Computed values

## NbCoSn (F-43m)
Boltzmann equation in r²SCAN results
share of the lattice thermal conductivity that is tunnelling between modes at 300 K by the Boltzmann equation in r2SCAN: 0.53 %
ratio of the best direction's lattice thermal conductivity to the worst's at 300 K by the Boltzmann equation in r2SCAN: 1.00
lattice thermal conductivity in its worst direction at 300 K by the Boltzmann equation in r2SCAN: 22.62 W/(m K)
mean width of the phonons, as a share of their frequency, at 300 K by the Boltzmann equation in r2SCAN: 0.57 %
mean lattice thermal conductivity at 300 K by the Boltzmann equation in r2SCAN: 22.62 W/(m K)
experiment: thermal conductivity 10.8 W/(m K) (polycrystal, 95% dense, 295 K, less the electrons' part, laser flash)

## Sr<sub>2</sub>ScSbO<sub>6</sub> (P2<sub>1</sub>/c)
Boltzmann equation in r²SCAN results
share of the lattice thermal conductivity that is tunnelling between modes at 300 K by the Boltzmann equation in r2SCAN: 14.99 %
ratio of the best direction's lattice thermal conductivity to the worst's at 300 K by the Boltzmann equation in r2SCAN: 1.20
lattice thermal conductivity in its worst direction at 300 K by the Boltzmann equation in r2SCAN: 3.16 W/(m K)
mean width of the phonons, as a share of their frequency, at 300 K by the Boltzmann equation in r2SCAN: 2.49 %
mean lattice thermal conductivity in r2SCAN at 300 K: 3.41 W/(m K)

## KLiZnO<sub>2</sub> (C2/m)
Boltzmann equation in r²SCAN+rVV10 results
share of the lattice thermal conductivity that is tunnelling between modes at 300 K by the Boltzmann equation in r2SCAN: 6.16 %
ratio of the best direction's lattice thermal conductivity to the worst's at 300 K by the Boltzmann equation in r2SCAN: 2.44
lattice thermal conductivity in its worst direction at 300 K by the Boltzmann equation in r2SCAN: 2.73 W/(m K)
mean width of the phonons, as a share of their frequency, at 300 K by the Boltzmann equation in r2SCAN: 2.71 %
mean lattice thermal conductivity at 300 K by the Boltzmann equation in r2SCAN: 4.40 W/(m K)
mean lattice thermal conductivity in r2SCAN with dispersion forces at 300 K in grains of 50 nm: 3 W/(m K)

## ScGaO<sub>3</sub> (P6<sub>3</sub>cm)
Boltzmann equation in r²SCAN results
share of the lattice thermal conductivity that is tunnelling between modes at 300 K by the Boltzmann equation in r2SCAN: 6.24 %
ratio of the best direction's lattice thermal conductivity to the worst's at 300 K by the Boltzmann equation in r2SCAN: 1.04
lattice thermal conductivity in its worst direction at 300 K by the Boltzmann equation in r2SCAN: 12.78 W/(m K)
mean width of the phonons, as a share of their frequency, at 300 K by the Boltzmann equation in r2SCAN: 1.74 %
mean lattice thermal conductivity in r2SCAN at 300 K: 12.9 W/(m K)

## AlSnO<sub>3</sub> (P-31m)
Boltzmann equation in r²SCAN results
share of the lattice thermal conductivity that is tunnelling between modes at 300 K by the Boltzmann equation in r2SCAN: 1.45 %
ratio of the lattice thermal conductivity in r2SCAN at 300 K in the best direction to that in the worst: 1.58
lattice thermal conductivity in r2SCAN at 300 K in the worst direction: 16.01 W/(m K)
mean width of the phonons, as a share of their frequency, in r2SCAN at 300 K: 1.0 %
mean lattice thermal conductivity at 300 K by the Boltzmann equation in r2SCAN: 22.20 W/(m K)

## Sr<sub>2</sub>ZnS<sub>3</sub> (Pnma)
Boltzmann equation in r²SCAN results
share of the lattice thermal conductivity that is tunnelling between modes at 300 K by the Boltzmann equation in r2SCAN: 9.00 %
ratio of the best direction's lattice thermal conductivity to the worst's at 300 K by the Boltzmann equation in r2SCAN: 2.06
lattice thermal conductivity in its worst direction at 300 K by the Boltzmann equation in r2SCAN: 1.46 W/(m K)
mean width of the phonons, as a share of their frequency, at 300 K by the Boltzmann equation in r2SCAN: 2.00 %
mean lattice thermal conductivity in r2SCAN at 300 K: 2 W/(m K)

## HoN (Fm-3m)
Boltzmann equation in r²SCAN results
share of the lattice thermal conductivity that is tunnelling between modes at 300 K by the Boltzmann equation in r2SCAN: 1.00 %
ratio of the best direction's lattice thermal conductivity to the worst's at 300 K by the Boltzmann equation in r2SCAN: 1.00
lattice thermal conductivity in its worst direction at 300 K by the Boltzmann equation in r2SCAN: 21.40 W/(m K)
mean width of the phonons, as a share of their frequency, at 300 K by the Boltzmann equation in r2SCAN: 1.70 %
mean lattice thermal conductivity in r2SCAN at 300 K: 21.4 W/(m K)

## ordered CaTe<sub>0.25</sub>S<sub>0.75</sub> (Pm-3m)
Boltzmann equation in r²SCAN results
share of the lattice thermal conductivity that is tunnelling between modes at 300 K by the Boltzmann equation in r2SCAN: 3.99 %
ratio of the best direction's lattice thermal conductivity to the worst's at 300 K by the Boltzmann equation in r2SCAN: 1.00
lattice thermal conductivity in its worst direction at 300 K by the Boltzmann equation in r2SCAN: 5.61 W/(m K)
mean width of the phonons, as a share of their frequency, at 300 K by the Boltzmann equation in r2SCAN: 2.44 %
mean lattice thermal conductivity at 300 K by the Boltzmann equation in r2SCAN: 5.61 W/(m K)
mean lattice thermal conductivity in r2SCAN at 300 K in grains of 20 nm: 2.37 W/(m K)

## ZnGaSbTe (R3m)
Boltzmann equation in r²SCAN+rVV10 results
share of the lattice thermal conductivity that is tunnelling between modes at 300 K by the Boltzmann equation in r2SCAN: 0.32 %
ratio of the best direction's lattice thermal conductivity to the worst's at 300 K by the Boltzmann equation in r2SCAN: 1.03
lattice thermal conductivity in its worst direction at 300 K by the Boltzmann equation in r2SCAN: 16.29 W/(m K)
mean width of the phonons, as a share of their frequency, at 300 K by the Boltzmann equation in r2SCAN: 0.67 %
mean lattice thermal conductivity in r2SCAN with dispersion forces at 300 K: 16.61 W/(m K)

## K<sub>3</sub>SbSe<sub>3</sub> (P2<sub>1</sub>3)
Boltzmann equation in r²SCAN+rVV10 results
share of the lattice thermal conductivity that is tunnelling between modes at 300 K by the Boltzmann equation in r2SCAN: 30.39 %
ratio of the best direction's lattice thermal conductivity to the worst's at 300 K by the Boltzmann equation in r2SCAN: 1.00
lattice thermal conductivity in its worst direction at 300 K by the Boltzmann equation in r2SCAN: 0.42 W/(m K)
mean width of the phonons, as a share of their frequency, at 300 K by the Boltzmann equation in r2SCAN: 4.48 %
mean lattice thermal conductivity at 300 K by the Boltzmann equation in r2SCAN: 0.42 W/(m K)

## SrTi<sub>4</sub>O<sub>9</sub> (P4/n)
Boltzmann equation in r²SCAN results
remark: relaxed again to a c axis 7% shorter than its try's
share of the lattice thermal conductivity that is tunnelling between modes at 300 K by the Boltzmann equation in r2SCAN: 6.96 %
ratio of the best direction's lattice thermal conductivity to the worst's at 300 K by the Boltzmann equation in r2SCAN: 2.26
lattice thermal conductivity in r2SCAN at 300 K in the worst direction: 3.49 W/(m K)
mean width of the phonons, as a share of their frequency, at 300 K by the Boltzmann equation in r2SCAN: 1.40 %
mean lattice thermal conductivity at 300 K by the Boltzmann equation in r2SCAN: 6.44 W/(m K)

## Mg<sub>3</sub>V<sub>2</sub>O<sub>8</sub> (Cmce)
Boltzmann equation in r²SCAN results
share of the lattice thermal conductivity that is tunnelling between modes at 300 K by the Boltzmann equation in r2SCAN: 6.00 %
ratio of the best direction's lattice thermal conductivity to the worst's at 300 K by the Boltzmann equation in r2SCAN: 1.22
lattice thermal conductivity in its worst direction at 300 K by the Boltzmann equation in r2SCAN: 8.66 W/(m K)
mean width of the phonons, as a share of their frequency, at 300 K by the Boltzmann equation in r2SCAN: 1.40 %
mean lattice thermal conductivity in r2SCAN at 300 K: 9.52 W/(m K)

## ordered Mg<sub>0.25</sub>Cd<sub>0.75</sub>S (P-43m)
Boltzmann equation in r²SCAN+rVV10 results
share of the lattice thermal conductivity that is tunnelling between modes at 300 K by the Boltzmann equation in r2SCAN: 1.74 %
ratio of the best direction's lattice thermal conductivity to the worst's at 300 K by the Boltzmann equation in r2SCAN: 1.00
lattice thermal conductivity in r2SCAN with dispersion forces at 300 K in the worst direction: 7.80 W/(m K)
mean width of the phonons, as a share of their frequency, at 300 K by the Boltzmann equation in r2SCAN: 1.27 %
mean lattice thermal conductivity at 300 K by the Boltzmann equation in r2SCAN: 7.79 W/(m K)

## CeHf<sub>7</sub>O<sub>16</sub> (P1)
Boltzmann equation in r²SCAN results
share of the lattice thermal conductivity that is tunnelling between modes at 300 K by the Boltzmann equation in r2SCAN: 10.89 %
ratio of the best direction's lattice thermal conductivity to the worst's at 300 K by the Boltzmann equation in r2SCAN: 1.20
lattice thermal conductivity in its worst direction at 300 K by the Boltzmann equation in r2SCAN: 5.37 W/(m K)
mean width of the phonons, as a share of their frequency, at 300 K by the Boltzmann equation in r2SCAN: 2.06 %
mean lattice thermal conductivity in r2SCAN at 300 K: 5.9 W/(m K)

## BaY2PdO5 (P4/mbm)
Boltzmann equation in r²SCAN results
share of the lattice thermal conductivity that is tunnelling between modes at 300 K by the Boltzmann equation in r2SCAN: 16.13 %
ratio of the best direction's lattice thermal conductivity to the worst's at 300 K by the Boltzmann equation in r2SCAN: 1.33
lattice thermal conductivity in its worst direction at 300 K by the Boltzmann equation in r2SCAN: 2.87 W/(m K)
mean width of the phonons, as a share of their frequency, at 300 K by the Boltzmann equation in r2SCAN: 3.19 %
mean lattice thermal conductivity in r2SCAN at 300 K: 3.18 W/(m K)

## AgPt<sub>2</sub>Se<sub>3</sub> (P-3m1)
Boltzmann equation in r²SCAN+rVV10 results
share of the lattice thermal conductivity that is tunnelling between modes at 300 K by the Boltzmann equation in r2SCAN: 6.25 %
ratio of the best direction's lattice thermal conductivity to the worst's at 300 K by the Boltzmann equation in r2SCAN: 3.22
lattice thermal conductivity in its worst direction at 300 K by the Boltzmann equation in r2SCAN: 1.03 W/(m K)
mean width of the phonons, as a share of their frequency, at 300 K by the Boltzmann equation in r2SCAN: 1.25 %
mean lattice thermal conductivity in r2SCAN with dispersion forces at 300 K: 2.56 W/(m K)